SrY₂Ag₂Al₇ (space group C2/m), neutral strontium self-interstitial, 36-atom simulation cell
functional: r2SCAN+SOC
D(E) averaged from about 0.4 eV below to about 0.4 eV above EF: 0.327 states/eV per atom

Cs2NaCeCl6 (space group Fm-3m), Rb substituting for Cs, 1 in 8
functional: r2SCAN0
remark: doubtful
calculated largest energy gap near the Fermi level: 5.987 eV
measured: Cs2NaCeCl6 (Fm-3m): optical gap 3.52 eV (nanostructure, UV-vis absorption)

Pt3Cu (space group R-3m)
functional: PBEsol
calculated band-gap energy: 0.0 eV

Cs2ZnSnTeSe3 (space group Cm)
functional: r2SCAN
calculated band-gap energy: 1.8 eV

MgRu₂Al₃ (space group P4/mmm), (110) surface, 8.7 Å thin film
functional: LDA
D(E) averaged from about 0.2 eV below to about 0.2 eV above EF: 0.536 states/eV per atom

Mg2AgGaSe2S2 (space group Fmm2)
functional: PBEsol
remark: doubtful: two programs disagree under PBEsol
reciprocal of the direction-averaged inverse hole effective mass: 1.914 mₑ

TaRh3, (0001) film, about 11 Å thick, with Ni for the outermost Rh
functional: PBEsol
calculated band-gap energy: 0.0 eV

TiPt₄S₃Se₇ (space group P3m1), neutral selenium vacancy defect (site 1 of 7), 45-atom simulation cell, with respect to the elemental phases
functional: r2SCAN+D3(BJ)
energy of formation: 1.9 eV

perovskite KTaO₃, tungsten dopant on a potassium site, 1 out of 8
functional: LDA
remark: doubtful: the moment doesn't fit the electron count, so bands are partly filled on this k-mesh
total spin moment ms of the cell: 3.754 Bohr magnetons
largest on-site spin moment: 2.924 Bohr magnetons

BaPtAuBi₂, slab model of the (100) surface, ~10 Å thick, indexed on the ordered crystal's axes, outermost Bi replaced by Sb
functional: HSE06
workfunction: 3.8 eV

MnBi2S4 (space group C2/m), neutral Bi vacancy (6-fold site), 28-atom cell
functional: LDA
remark: not the ground state
total spin moment ms of the cell: 17 Bohr magnetons
largest on-site spin moment: 4.366 Bohr magnetons

ordered Hf₀.₇₅Ti₀.₂₅S₂ (space group R3̄m), ultrathin sheet, 2 ML
functional: r2SCAN+D3(BJ)
cleaving energy: 0.4 J/m2